Relaxed structures from a DFT study of interstitial Pt in Si2CN4 (Aea2)

They can include metastable forms and reference structures, such as a clean host or a free molecule. Learned potentials proposed many of the starting structures, and made any amorphous part.

A periodic cell (C12N48PtSi24, charge +4), relaxed in r2SCAN with forces of up to 0.27 eV/Å left:
85
Lattice="10.9346 0 0 5.4673 -6.963 -7.2743 5.4673 6.963 -7.2743" pbc="T T T"
C 16.392 0.019 -14.334
C 10.94 0.008 -14.228
C 19.084 -0.098 -11.857
C 13.664 0.144 -11.859
N 18.879 1.092 -11.886
N 13.608 1.343 -11.851
N 19.288 -1.29 -11.769
N 13.741 -1.065 -11.805
Si 7.61 -4.229 -9.707
Si 13.146 -4.061 -9.665
Si 10.378 -2.897 -9.736
Si 15.869 -2.765 -9.667
Si 11.465 2.767 -9.712
Si 16.897 2.825 -9.684
Si 8.72 4.08 -9.712
Si 14.194 4.153 -9.659
N 10.787 -1.271 -9.589
C 10.952 -0.073 -9.581
N 11.122 1.122 -9.532
C 16.356 0.03 -9.396
N 16.453 1.231 -9.378
N 16.256 -1.17 -9.334
N 11.616 -3.85 -8.962
N 17.051 -3.801 -8.95
N 8.87 -3.268 -8.988
N 7.509 3.11 -8.951
N 12.975 3.165 -8.954
N 10.229 3.716 -8.957
N 14.341 -3.133 -8.919
N 15.722 3.86 -8.944
Si 5.988 -4.136 -7.262
Si 11.439 -4.142 -7.264
Si 8.732 -2.832 -7.344
N 8.403 -1.115 -7.322
Si 13.092 2.804 -7.274
Si 7.677 2.885 -7.276
Si 10.394 4.176 -7.314
Si 15.842 4.174 -7.257
Si 14.173 -2.81 -7.231
C 8.295 0.047 -7.117
N 10.828 5.782 -7.095
N 5.676 -5.765 -6.953
N 11.028 -5.746 -6.976
C 13.587 -0.016 -6.968
N 13.81 -1.199 -6.896
N 13.355 1.167 -6.949
N 5.27 5.781 -6.897
N 8.223 1.256 -6.776
N 12.961 -3.816 -6.526
N 7.491 -3.667 -6.524
N 15.695 -3.178 -6.517
N 10.235 -3.115 -6.54
N 6.135 3.154 -6.547
N 11.575 3.195 -6.527
N 14.328 3.745 -6.53
N 8.86 3.903 -6.537
Si 13.106 -4.227 -4.852
Si 7.685 -4.014 -4.854
Si 10.423 -2.804 -4.855
Si 5.982 2.806 -4.897
Si 11.352 2.862 -4.864
Si 8.745 4.345 -4.881
Si 4.889 -2.866 -4.847
Si 14.13 4.052 -4.848
C 10.759 0.046 -4.689
N 6.246 1.069 -4.661
Pt 8.347 1.203 -4.695
N 10.498 1.277 -4.686
N 5.234 -1.154 -4.585
N 10.9 -1.134 -4.645
C 5.702 -0.068 -4.643
N 11.6 -3.792 -4.094
N 6.166 -3.724 -4.092
N 3.399 -3.251 -4.107
N 8.875 -2.989 -4.097
N 12.898 3.04 -4.127
N 7.522 3.277 -4.122
N 4.712 3.583 -4.111
N 10.216 3.908 -4.092
N 8.236 1.231 -2.602
N 2.899 -1.259 -2.168
C 2.678 -0.075 -2.177
C 8.27 0.028 -2.244
N 2.453 1.109 -2.13
N 8.334 -1.134 -2.016

A periodic cell (C12N48PtSi24, charge +2), relaxed in r2SCAN with forces of up to 0.40 eV/Å left:
85
Lattice="10.9346 0 0 5.4673 -6.963 -7.2743 5.4673 6.963 -7.2743" pbc="T T T"
C 16.377 -0.003 -14.345
C 10.942 0.009 -14.214
N 13.945 -0.984 -11.959
C 13.774 0.205 -11.903
N 19.231 -1.306 -11.762
C 19.07 -0.108 -11.834
N 18.907 1.09 -11.842
N 13.63 1.396 -11.791
Si 7.601 -4.251 -9.702
Si 13.131 -4.005 -9.706
Si 10.365 -2.897 -9.733
Si 15.87 -2.791 -9.667
Si 11.466 2.785 -9.716
Si 16.882 2.802 -9.676
Si 8.706 4.062 -9.696
Si 14.195 4.204 -9.651
N 10.742 -1.257 -9.579
C 10.951 -0.065 -9.587
N 11.16 1.126 -9.553
N 16.278 -1.19 -9.352
C 16.345 0.012 -9.399
N 16.412 1.216 -9.367
N 8.865 -3.296 -8.98
N 12.967 3.214 -8.952
N 10.216 3.699 -8.953
N 11.607 -3.838 -8.949
N 17.047 -3.823 -8.936
N 14.348 -3.139 -8.908
N 7.5 3.07 -8.947
N 15.718 3.857 -8.934
Si 11.443 -4.168 -7.261
Si 8.732 -2.853 -7.338
N 8.404 -1.151 -7.341
Si 7.675 2.848 -7.266
Si 13.096 2.807 -7.277
Si 10.383 4.15 -7.306
Si 5.975 -4.131 -7.244
Si 14.158 -2.814 -7.228
Si 15.845 4.17 -7.242
C 8.295 0.008 -7.119
N 10.82 5.761 -7.116
N 11.009 -5.767 -6.981
C 13.591 -0.018 -7.008
N 13.431 1.176 -7.015
N 5.654 -5.76 -6.923
N 13.738 -1.213 -6.926
N 5.295 5.777 -6.893
N 8.222 1.218 -6.799
N 12.964 -3.846 -6.511
N 7.485 -3.675 -6.513
N 10.234 -3.145 -6.532
N 15.692 -3.146 -6.508
N 6.139 3.151 -6.538
N 11.569 3.166 -6.529
N 14.318 3.765 -6.527
N 8.854 3.863 -6.524
Si 10.431 -2.804 -4.851
Si 11.337 2.829 -4.866
Si 6.021 2.87 -4.862
Si 8.72 4.336 -4.864
Si 13.109 -4.235 -4.836
Si 7.685 -3.988 -4.834
Si 4.887 -2.814 -4.838
Si 14.109 4.038 -4.843
N 10.969 -1.161 -4.658
C 10.769 0.013 -4.707
N 6.279 1.109 -4.654
Pt 8.376 1.066 -4.738
N 10.504 1.239 -4.708
N 5.222 -1.096 -4.587
C 5.711 -0.014 -4.64
N 11.59 -3.817 -4.087
N 6.161 -3.681 -4.088
N 3.395 -3.234 -4.102
N 8.878 -2.95 -4.089
N 12.883 3.016 -4.122
N 7.428 3.488 -4.057
N 4.68 3.581 -4.103
N 10.201 3.862 -4.085
N 8.235 1.271 -2.654
C 8.292 0.074 -2.289
C 2.652 -0.103 -2.164
N 2.848 -1.29 -2.128
N 2.445 1.085 -2.145
N 8.378 -1.083 -2.01

A periodic cell (C12N48PtSi24), relaxed in r2SCAN with forces of up to 0.15 eV/Å left:
85
Lattice="10.9346 0 0 5.4673 -6.963 -7.2743 5.4673 6.963 -7.2743" pbc="T T T"
C 10.927 0.032 -14.307
C 16.362 0.031 -14.318
N 13.833 -1.156 -11.893
C 13.704 0.044 -11.894
C 19.139 -0.012 -11.889
N 19.033 1.188 -11.882
N 19.246 -1.212 -11.836
N 13.577 1.243 -11.837
Si 7.664 -4.174 -9.704
Si 13.136 -4.123 -9.695
Si 10.399 -2.82 -9.705
Si 15.873 -2.812 -9.691
Si 11.481 2.819 -9.702
Si 16.923 2.802 -9.697
Si 8.739 4.133 -9.695
Si 14.208 4.179 -9.695
C 10.92 0.002 -9.468
N 10.718 -1.185 -9.431
N 16.212 -1.184 -9.429
C 16.385 0.005 -9.417
N 11.116 1.192 -9.448
N 16.552 1.198 -9.334
N 8.913 -3.258 -8.958
N 7.517 3.153 -8.958
N 12.996 3.187 -8.956
N 15.725 3.807 -8.955
N 11.628 -3.758 -8.944
N 17.097 -3.771 -8.944
N 14.361 -3.174 -8.942
N 10.257 3.776 -8.947
Si 6.003 -4.118 -7.265
Si 11.45 -4.111 -7.269
Si 8.724 -2.82 -7.311
Si 14.195 -2.811 -7.268
N 8.158 -1.216 -7.342
Si 7.633 2.85 -7.281
Si 13.141 2.827 -7.277
Si 10.411 4.159 -7.276
Si 15.856 4.178 -7.279
C 8.192 -0.038 -7.056
N 5.648 -5.742 -6.981
N 11.021 -5.731 -7.008
N 13.806 -1.189 -7.015
C 13.654 0.006 -7.035
N 13.5 1.202 -6.997
N 10.759 5.794 -7.021
N 16.205 5.805 -7.018
N 7.861 1.167 -6.926
N 7.522 -3.762 -6.517
N 12.975 -3.785 -6.52
N 15.714 -3.154 -6.518
N 10.247 -3.094 -6.528
N 6.145 3.23 -6.522
N 11.634 3.197 -6.514
N 8.878 3.795 -6.534
N 14.351 3.798 -6.527
Pt 9.427 1.067 -5.566
Si 13.138 -4.162 -4.847
Si 7.693 -4.103 -4.843
Si 4.935 -2.799 -4.841
Si 10.448 -2.794 -4.832
Si 5.998 2.848 -4.849
Si 11.467 2.807 -4.837
Si 14.191 4.141 -4.847
Si 8.737 4.177 -4.848
N 5.299 -1.169 -4.575
C 10.85 -0.062 -4.629
C 5.467 0.025 -4.612
N 5.632 1.22 -4.589
N 11.089 -1.265 -4.454
N 11.121 1.17 -4.384
N 11.601 -3.878 -4.112
N 6.167 -3.764 -4.1
N 3.417 -3.177 -4.097
N 8.898 -3.1 -4.108
N 7.507 3.227 -4.092
N 12.989 3.154 -4.103
N 4.779 3.807 -4.108
N 10.257 3.815 -4.1
C 2.705 -0.032 -2.169
C 8.192 0.022 -2.172
N 2.503 1.154 -2.164
N 8.016 1.213 -2.158
N 2.906 -1.218 -2.102
N 8.36 -1.171 -2.112

A periodic cell (C12N48PtSi24, charge -2), relaxed in r2SCAN with forces of up to 0.51 eV/Å left:
85
Lattice="10.9346 0 0 5.4673 -6.963 -7.2743 5.4673 6.963 -7.2743" pbc="T T T"
C 16.443 -0.053 -14.301
C 11.26 0.002 -14.313
C 13.525 0.027 -12.403
N 13.763 -1.187 -11.963
C 19.167 0.023 -11.867
N 19.27 -1.178 -11.844
N 13.477 1.143 -11.769
N 19.042 1.223 -11.804
Si 7.676 -4.206 -9.696
Si 13.155 -4.149 -9.71
Si 10.413 -2.832 -9.686
Si 15.88 -2.82 -9.704
Si 11.48 2.808 -9.71
Si 16.93 2.829 -9.687
Si 14.207 4.131 -9.72
Si 8.726 4.208 -9.658
C 16.365 0.014 -9.47
N 10.812 -1.21 -9.405
N 16.225 -1.182 -9.432
C 10.958 -0.013 -9.448
N 11.085 1.185 -9.41
N 16.511 1.21 -9.436
N 17.099 -3.77 -8.951
N 8.901 -3.201 -8.95
N 7.529 3.139 -8.959
N 10.263 3.773 -8.953
N 15.722 3.819 -8.952
N 11.638 -3.811 -8.944
N 14.365 -3.185 -8.944
N 12.993 3.173 -8.946
Si 5.984 -4.191 -7.268
Si 11.505 -4.186 -7.268
Si 8.747 -2.864 -7.273
Si 14.222 -2.825 -7.266
Si 7.646 2.788 -7.278
Si 13.169 2.819 -7.272
Si 10.409 4.082 -7.274
Si 15.877 4.267 -7.271
C 13.665 -0.009 -7.052
Pt 7.807 6.472 -7.071
N 11.227 -5.838 -7.02
N 5.432 -5.729 -7.013
N 8.489 -1.205 -7.009
N 13.777 -1.209 -7.018
C 8.176 -0.041 -7.044
N 7.856 1.122 -7.023
N 13.541 1.189 -7.025
N 10.727 5.728 -6.975
N 16.007 5.892 -7.038
N 7.514 -3.783 -6.531
N 13.007 -3.795 -6.508
N 10.265 -3.249 -6.523
N 15.742 -3.115 -6.522
N 6.159 3.239 -6.527
N 11.649 3.156 -6.525
N 8.934 3.635 -6.515
N 14.369 3.781 -6.515
Si 7.673 -4.233 -4.862
Si 10.402 -2.849 -4.852
Si 6.001 2.858 -4.861
Si 8.715 4.189 -4.87
Si 13.173 -4.123 -4.822
Si 4.955 -2.791 -4.839
Si 11.468 2.821 -4.841
Si 14.196 4.158 -4.847
N 5.348 -1.166 -4.559
N 10.768 -1.207 -4.632
C 5.472 0.033 -4.616
C 10.926 -0.01 -4.643
N 5.607 1.23 -4.623
N 11.067 1.187 -4.617
N 6.162 -3.774 -4.098
N 11.64 -3.784 -4.093
N 8.892 -3.211 -4.114
N 3.429 -3.116 -4.08
N 7.518 3.176 -4.101
N 12.973 3.203 -4.097
N 4.783 3.81 -4.093
N 10.242 3.793 -4.107
N 2.591 1.142 -2.363
N 8.299 -1.21 -2.24
C 8.195 -0.01 -2.229
N 8.063 1.187 -2.186
N 2.863 -1.193 -1.988
C 2.634 0.057 -1.714

A periodic cell (C12N48PtSi24, charge -4), relaxed in r2SCAN with forces of up to 0.18 eV/Å left:
85
Lattice="10.9346 0 0 5.4673 -6.963 -7.2743 5.4673 6.963 -7.2743" pbc="T T T"
C 16.432 -0.018 -14.354
C 11.109 -0.063 -13.973
Pt 11.398 -0.191 -11.957
N 19.36 -1.203 -11.886
N 14.107 -1.048 -11.874
C 13.352 0.027 -11.907
C 19.143 -0.018 -11.906
N 18.883 1.16 -11.867
N 13.835 1.246 -11.838
C 11.089 -0.077 -9.917
Si 7.684 -4.126 -9.702
Si 13.137 -4.132 -9.727
Si 15.88 -2.838 -9.702
Si 10.434 -2.725 -9.678
Si 11.463 2.649 -9.707
Si 16.923 2.816 -9.694
Si 8.763 4.119 -9.707
Si 14.171 4.127 -9.713
C 16.429 -0.016 -9.467
N 16.229 -1.201 -9.416
N 16.668 1.165 -9.426
N 11.117 1.098 -9.271
N 10.734 -1.17 -9.229
N 11.625 -3.819 -8.962
N 17.123 -3.751 -8.958
N 7.508 3.203 -8.953
N 10.26 3.74 -8.97
N 15.673 3.717 -8.969
N 8.904 -3.195 -8.942
N 14.362 -3.194 -8.948
N 12.972 3.162 -8.946
N 16.073 5.862 -7.364
N 5.582 -5.846 -7.312
Si 6 -4.278 -7.283
Si 11.46 -4.148 -7.293
Si 14.224 -2.856 -7.271
Si 8.719 -2.82 -7.277
Si 13.139 2.793 -7.289
Si 7.67 2.852 -7.267
Si 10.412 4.114 -7.305
Si 15.867 4.252 -7.304
N 10.85 5.746 -7.114
N 11.111 -5.785 -7.017
N 8.328 -1.184 -6.984
N 13.844 -1.224 -7.003
C 8.207 0.015 -7.048
C 13.672 -0.03 -7.035
N 8.051 1.213 -7.03
N 13.529 1.166 -6.98
N 7.512 -3.783 -6.531
N 12.977 -3.8 -6.526
N 10.247 -3.193 -6.527
N 15.729 -3.21 -6.533
N 6.149 3.199 -6.542
N 11.628 3.172 -6.522
N 14.359 3.745 -6.53
N 8.898 3.814 -6.532
Si 7.708 -4.219 -4.854
Si 13.129 -4.159 -4.852
Si 4.971 -2.863 -4.861
Si 10.389 -2.83 -4.854
Si 6.02 2.851 -4.864
Si 14.229 4.108 -4.867
Si 11.456 2.834 -4.85
Si 8.731 4.302 -4.849
C 5.498 -0.008 -4.655
N 5.239 -1.188 -4.634
N 10.844 -1.205 -4.631
C 10.972 -0.006 -4.64
N 5.754 1.173 -4.628
N 11.115 1.19 -4.593
N 6.187 -3.776 -4.094
N 11.621 -3.784 -4.098
N 3.432 -3.214 -4.112
N 8.871 -3.104 -4.125
N 7.521 3.242 -4.114
N 12.971 3.197 -4.107
N 4.756 3.7 -4.073
N 10.239 3.77 -4.097
N 2.616 1.189 -2.277
N 2.951 -1.198 -2.201
N 8.268 -1.206 -2.213
C 2.765 -0.005 -2.248
C 8.182 -0.006 -2.241
N 8.052 1.195 -2.244

A periodic cell (C12N48PtSi24, charge -3, atomic moments summing to 0.7 μB), relaxed in r2SCAN with forces of up to 0.24 eV/Å left:
85
Lattice="10.9346 0 0 5.4673 -6.963 -7.2743 5.4673 6.963 -7.2743" pbc="T T T"
C 16.433 -0.019 -14.362
C 11.061 -0.028 -13.957
Pt 11.421 -0.396 -11.955
N 19.391 -1.205 -11.879
N 14.139 -1.048 -11.882
C 13.376 0.013 -11.909
C 19.156 -0.021 -11.902
N 13.786 1.246 -11.874
N 18.896 1.155 -11.866
C 11.064 -0.056 -9.904
Si 7.674 -4.132 -9.702
Si 13.138 -4.127 -9.727
Si 10.425 -2.761 -9.692
Si 15.88 -2.831 -9.705
Si 11.464 2.681 -9.721
Si 16.921 2.817 -9.695
Si 8.757 4.122 -9.71
Si 14.179 4.137 -9.714
C 16.422 -0.011 -9.46
N 16.241 -1.2 -9.414
N 16.638 1.175 -9.416
N 10.736 -1.183 -9.305
N 11.115 1.116 -9.327
N 11.624 -3.816 -8.959
N 17.111 -3.763 -8.955
N 14.362 -3.187 -8.951
N 7.506 3.202 -8.957
N 12.974 3.166 -8.958
N 10.258 3.739 -8.975
N 15.687 3.751 -8.962
N 8.898 -3.191 -8.95
Si 6.003 -4.234 -7.274
Si 11.461 -4.153 -7.289
Si 8.727 -2.81 -7.283
Si 14.213 -2.846 -7.275
Si 13.133 2.796 -7.296
Si 7.677 2.856 -7.273
Si 10.413 4.12 -7.309
Si 15.865 4.231 -7.291
N 16.079 5.851 -7.264
N 5.603 -5.808 -7.208
C 8.223 0.025 -7.052
N 10.859 5.746 -7.125
N 11.102 -5.784 -7.022
N 8.362 -1.172 -6.999
N 13.814 -1.221 -7.004
C 13.654 -0.027 -7.04
N 8.062 1.222 -7.029
N 13.513 1.169 -6.993
N 7.513 -3.758 -6.534
N 12.98 -3.807 -6.529
N 10.249 -3.187 -6.53
N 15.722 -3.19 -6.536
N 6.154 3.204 -6.542
N 11.623 3.167 -6.526
N 14.354 3.745 -6.534
N 8.9 3.823 -6.536
Si 7.7 -4.207 -4.863
Si 13.127 -4.166 -4.853
Si 4.958 -2.852 -4.861
Si 10.39 -2.831 -4.853
Si 6.027 2.842 -4.865
Si 11.455 2.825 -4.851
Si 14.223 4.102 -4.866
Si 8.74 4.293 -4.852
C 5.508 -0.011 -4.654
N 5.247 -1.189 -4.615
N 10.838 -1.209 -4.621
C 10.97 -0.011 -4.636
N 5.77 1.167 -4.64
N 11.117 1.185 -4.593
N 6.174 -3.784 -4.108
N 11.618 -3.792 -4.101
N 3.424 -3.21 -4.114
N 8.869 -3.113 -4.124
N 7.523 3.245 -4.114
N 12.971 3.192 -4.108
N 4.752 3.681 -4.078
N 10.24 3.764 -4.099
N 2.604 1.189 -2.254
N 2.953 -1.197 -2.196
N 8.29 -1.199 -2.191
C 2.766 -0.005 -2.24
C 8.188 0 -2.236
N 8.057 1.2 -2.245

A periodic cell (C12N48PtSi24, charge -1, atomic moments summing to 0.7 μB), relaxed in r2SCAN with forces of up to 0.25 eV/Å left:
85
Lattice="10.9346 0 0 5.4673 -6.963 -7.2743 5.4673 6.963 -7.2743" pbc="T T T"
C 11.225 -0.024 -14.317
C 16.433 -0.05 -14.296
C 13.535 0.036 -12.352
N 13.719 -1.208 -12.079
N 19.278 -1.167 -11.854
C 19.177 0.034 -11.869
N 13.487 1.158 -11.77
N 19.063 1.235 -11.806
Si 7.675 -4.18 -9.707
Si 13.156 -4.151 -9.702
Si 10.416 -2.83 -9.683
Si 15.877 -2.822 -9.702
Si 11.479 2.809 -9.703
Si 16.926 2.82 -9.694
Si 14.206 4.135 -9.712
Si 8.722 4.176 -9.653
C 16.369 0.008 -9.471
N 10.805 -1.207 -9.403
N 16.229 -1.189 -9.437
C 10.948 -0.009 -9.443
N 11.079 1.19 -9.409
N 16.508 1.204 -9.441
N 7.524 3.127 -8.957
N 10.263 3.787 -8.955
N 15.724 3.812 -8.951
N 11.639 -3.811 -8.942
N 17.097 -3.782 -8.95
N 8.903 -3.209 -8.947
N 14.364 -3.178 -8.942
N 12.995 3.168 -8.947
Si 5.999 -4.168 -7.264
Si 11.504 -4.183 -7.266
Si 8.755 -2.86 -7.272
Si 14.218 -2.82 -7.264
Si 7.645 2.768 -7.279
Si 13.166 2.817 -7.27
Si 10.408 4.085 -7.273
Si 15.875 4.23 -7.27
Pt 7.821 6.498 -7.087
N 11.229 -5.838 -7.017
N 5.521 -5.74 -6.995
N 8.484 -1.212 -7.006
N 13.793 -1.205 -7.009
C 8.167 -0.051 -7.043
C 13.67 -0.006 -7.044
N 7.839 1.109 -7.024
N 13.54 1.191 -7.017
N 10.688 5.736 -6.967
N 16.012 5.868 -7.033
N 7.521 -3.783 -6.522
N 13.005 -3.792 -6.51
N 10.265 -3.247 -6.518
N 15.737 -3.135 -6.517
N 6.166 3.236 -6.522
N 11.648 3.165 -6.526
N 8.932 3.622 -6.519
N 14.368 3.783 -6.518
Si 7.673 -4.197 -4.851
Si 10.41 -2.84 -4.85
Si 5.991 2.857 -4.855
Si 8.715 4.145 -4.881
Si 14.197 4.168 -4.852
Si 13.171 -4.117 -4.825
Si 4.954 -2.787 -4.836
Si 11.468 2.826 -4.845
N 5.358 -1.167 -4.563
N 10.773 -1.199 -4.629
C 5.478 0.032 -4.617
C 10.927 -0.002 -4.64
N 5.605 1.23 -4.615
N 11.07 1.196 -4.606
N 6.157 -3.78 -4.096
N 11.642 -3.784 -4.094
N 8.897 -3.202 -4.108
N 3.42 -3.095 -4.076
N 7.51 3.181 -4.095
N 12.972 3.214 -4.099
N 4.778 3.815 -4.09
N 10.238 3.804 -4.11
N 2.593 1.149 -2.402
N 8.311 -1.208 -2.221
C 8.203 -0.008 -2.22
N 8.077 1.19 -2.18
N 2.822 -1.21 -1.932
C 2.636 0.051 -1.809

A periodic cell (C12N48PtSi24, charge +1, atomic moments summing to 0.9 μB), relaxed in r2SCAN with forces of up to 0.16 eV/Å left:
85
Lattice="10.9346 0 0 5.4673 -6.963 -7.2743 5.4673 6.963 -7.2743" pbc="T T T"
C 16.378 0.001 -14.35
C 10.938 0.009 -14.23
N 13.959 -1.006 -11.95
C 19.071 -0.093 -11.853
C 13.771 0.182 -11.9
N 18.905 1.102 -11.86
N 19.232 -1.289 -11.783
N 13.608 1.373 -11.796
Si 7.621 -4.236 -9.7
Si 13.131 -4.036 -9.714
Si 10.375 -2.885 -9.728
Si 15.871 -2.803 -9.672
Si 11.464 2.796 -9.718
Si 16.883 2.802 -9.677
Si 8.704 4.064 -9.699
Si 14.191 4.217 -9.658
C 10.946 -0.051 -9.566
N 10.737 -1.242 -9.548
N 11.159 1.138 -9.543
N 16.276 -1.196 -9.367
C 16.35 0.007 -9.402
N 16.423 1.21 -9.361
N 8.878 -3.291 -8.972
N 12.968 3.21 -8.959
N 11.612 -3.826 -8.943
N 17.061 -3.817 -8.938
N 14.351 -3.156 -8.915
N 7.494 3.086 -8.948
N 10.214 3.706 -8.95
N 15.715 3.851 -8.94
Si 11.433 -4.157 -7.26
Si 8.729 -2.834 -7.329
N 8.374 -1.16 -7.343
Si 7.673 2.841 -7.264
Si 13.106 2.811 -7.285
Si 10.39 4.147 -7.3
Si 5.98 -4.128 -7.246
Si 14.163 -2.822 -7.238
Si 15.848 4.163 -7.249
C 8.277 0.007 -7.111
N 10.831 5.764 -7.125
N 10.998 -5.761 -6.982
N 13.735 -1.216 -6.959
C 13.594 -0.019 -7.027
N 13.441 1.176 -7.028
N 5.659 -5.761 -6.935
N 8.201 1.221 -6.869
N 5.283 5.779 -6.911
N 12.96 -3.84 -6.518
N 7.49 -3.691 -6.514
N 15.692 -3.153 -6.51
N 10.233 -3.134 -6.528
N 6.139 3.157 -6.538
N 11.585 3.169 -6.529
N 14.326 3.763 -6.525
N 8.858 3.868 -6.534
Si 11.372 2.822 -4.86
Si 6.013 2.851 -4.859
Si 8.727 4.302 -4.863
Si 13.103 -4.225 -4.841
Si 7.682 -3.998 -4.835
Si 4.882 -2.798 -4.837
Si 10.436 -2.792 -4.846
Pt 8.411 1.079 -4.763
Si 14.129 4.058 -4.843
C 10.902 -0.004 -4.668
N 10.722 1.215 -4.654
N 11.041 -1.199 -4.629
N 5.112 -1.11 -4.575
C 5.535 0.013 -4.614
N 6.047 1.134 -4.61
N 11.583 -3.836 -4.091
N 6.157 -3.686 -4.092
N 3.39 -3.246 -4.099
N 8.883 -2.974 -4.091
N 12.911 3.05 -4.115
N 7.426 3.473 -4.059
N 4.699 3.638 -4.105
N 10.216 3.851 -4.088
N 8.191 1.257 -2.59
C 8.264 0.063 -2.28
C 2.663 -0.095 -2.176
N 2.454 1.092 -2.158
N 2.861 -1.282 -2.135
N 8.363 -1.102 -1.997

A periodic cell (C12N48PtSi24, charge +3, atomic moments summing to 0.8 μB), relaxed in r2SCAN:
85
Lattice="10.9346 0 0 5.4673 -6.963 -7.2743 5.4673 6.963 -7.2743" pbc="T T T"
C 16.369 0.024 -14.338
C 10.952 0.006 -14.236
C 13.668 0.144 -11.864
N 18.888 1.094 -11.862
N 13.614 1.343 -11.851
N 19.27 -1.292 -11.764
N 13.728 -1.065 -11.814
C 19.08 -0.098 -11.844
Si 7.61 -4.234 -9.705
Si 13.147 -4.053 -9.663
Si 10.374 -2.888 -9.731
Si 15.875 -2.765 -9.665
Si 11.462 2.775 -9.711
Si 16.901 2.819 -9.685
Si 8.724 4.081 -9.71
Si 14.195 4.145 -9.658
N 10.782 -1.265 -9.569
C 10.954 -0.067 -9.575
N 11.128 1.127 -9.533
C 16.353 0.031 -9.394
N 16.443 1.233 -9.377
N 16.262 -1.169 -9.329
N 11.615 -3.842 -8.961
N 17.05 -3.809 -8.954
N 8.865 -3.259 -8.988
N 7.515 3.094 -8.953
N 12.973 3.17 -8.951
N 10.232 3.723 -8.958
N 14.347 -3.136 -8.918
N 15.724 3.857 -8.945
Si 5.989 -4.138 -7.267
Si 11.441 -4.149 -7.262
Si 8.736 -2.838 -7.342
N 8.405 -1.118 -7.3
Si 13.097 2.795 -7.268
Si 7.68 2.884 -7.277
Si 10.399 4.176 -7.313
Si 15.841 4.174 -7.255
Si 14.173 -2.811 -7.229
C 8.294 0.045 -7.112
N 10.821 5.787 -7.101
N 5.69 -5.769 -6.952
N 10.989 -5.739 -6.978
C 13.592 -0.022 -6.98
N 13.381 1.164 -6.965
N 13.786 -1.21 -6.909
N 5.277 5.779 -6.91
N 8.219 1.254 -6.767
N 12.968 -3.839 -6.529
N 7.494 -3.672 -6.524
N 15.702 -3.171 -6.521
N 10.242 -3.109 -6.54
N 6.138 3.153 -6.549
N 11.575 3.185 -6.532
N 14.327 3.754 -6.53
N 8.862 3.896 -6.533
Si 13.116 -4.23 -4.853
Si 7.684 -4.02 -4.853
Si 4.896 -2.866 -4.851
Si 10.427 -2.807 -4.854
Si 5.982 2.818 -4.894
Si 11.35 2.87 -4.869
Si 14.121 4.056 -4.852
Si 8.745 4.343 -4.877
C 10.75 0.053 -4.68
N 6.252 1.078 -4.654
Pt 8.347 1.18 -4.694
N 10.484 1.284 -4.68
N 5.246 -1.148 -4.59
N 10.875 -1.128 -4.627
C 5.705 -0.058 -4.644
N 11.609 -3.785 -4.094
N 6.169 -3.722 -4.093
N 3.404 -3.243 -4.11
N 8.88 -2.998 -4.095
N 12.897 3.033 -4.127
N 7.516 3.28 -4.117
N 4.707 3.592 -4.107
N 10.218 3.913 -4.091
N 8.231 1.233 -2.611
C 8.271 0.029 -2.256
N 2.879 -1.266 -2.171
C 2.677 -0.079 -2.182
N 2.467 1.108 -2.144
N 8.341 -1.135 -2.041

A periodic cell (C12N48PtSi24, charge -1, atomic moments summing to 0.7 μB), relaxed in r2SCAN with forces of up to 0.31 eV/Å left:
85
Lattice="10.9346 0 0 5.4673 -6.963 -7.2743 5.4673 6.963 -7.2743" pbc="T T T"
C 10.88 -0.002 -14.326
C 16.355 0.023 -14.302
N 13.892 -1.203 -11.923
N 19.333 -1.193 -11.863
C 13.671 -0.022 -11.865
C 19.141 -0.004 -11.89
N 18.942 1.185 -11.871
N 13.471 1.163 -11.756
N 11.136 -1.222 -9.852
Si 7.704 -4.099 -9.678
Si 13.121 -4.125 -9.684
Si 10.439 -2.758 -9.725
Si 15.871 -2.83 -9.696
Si 11.48 2.813 -9.709
Si 16.928 2.814 -9.692
Si 8.713 4.142 -9.685
Si 14.201 4.155 -9.706
N 16.252 -1.202 -9.47
C 16.403 -0.006 -9.476
N 11.304 1.171 -9.47
C 10.902 -0.06 -9.419
N 16.544 1.19 -9.432
N 10.249 3.801 -8.964
N 11.603 -3.787 -8.939
N 17.098 -3.788 -8.943
N 14.354 -3.167 -8.938
N 8.89 -3.059 -8.94
N 7.507 3.149 -8.93
N 12.976 3.232 -8.94
N 15.713 3.789 -8.949
Pt 9.64 0.613 -8.102
Si 5.982 -4.163 -7.269
Si 11.428 -4.117 -7.268
Si 14.19 -2.809 -7.264
Si 13.135 2.841 -7.28
Si 10.39 4.143 -7.28
Si 15.876 4.136 -7.27
Si 8.651 -2.779 -7.23
Si 7.659 2.728 -7.244
N 5.485 -5.762 -7.038
N 11.043 -5.743 -6.961
N 13.809 -1.183 -6.998
C 8.203 -0.118 -7.028
C 13.657 0.014 -7.049
N 13.515 1.211 -7.033
N 5.325 5.76 -7.013
N 10.727 5.79 -7.035
N 7.832 1.11 -6.774
N 7.924 -1.322 -6.718
N 7.526 -3.937 -6.54
N 12.96 -3.778 -6.521
N 15.714 -3.159 -6.519
N 10.221 -3.119 -6.527
N 6.14 3.174 -6.512
N 11.627 3.204 -6.516
N 8.889 3.739 -6.526
N 14.354 3.797 -6.526
Si 8.723 4.117 -4.856
Si 7.665 -4.185 -4.844
Si 13.124 -4.147 -4.847
Si 4.923 -2.818 -4.838
Si 10.386 -2.813 -4.845
Si 5.989 2.801 -4.844
Si 11.469 2.82 -4.845
Si 14.2 4.133 -4.847
C 5.449 -0.014 -4.582
C 10.942 -0.004 -4.61
N 5.668 1.168 -4.571
N 11.146 1.183 -4.598
N 5.209 -1.193 -4.512
N 10.752 -1.193 -4.539
N 6.153 -3.778 -4.114
N 11.61 -3.789 -4.097
N 3.406 -3.191 -4.089
N 8.88 -3.197 -4.1
N 7.495 3.188 -4.084
N 12.969 3.195 -4.086
N 4.743 3.716 -4.095
N 10.234 3.756 -4.092
N 2.845 -1.182 -2.168
N 8.409 -1.168 -2.198
C 2.753 0.024 -2.19
C 8.216 0.021 -2.204
N 2.659 1.23 -2.156
N 8.029 1.21 -2.146
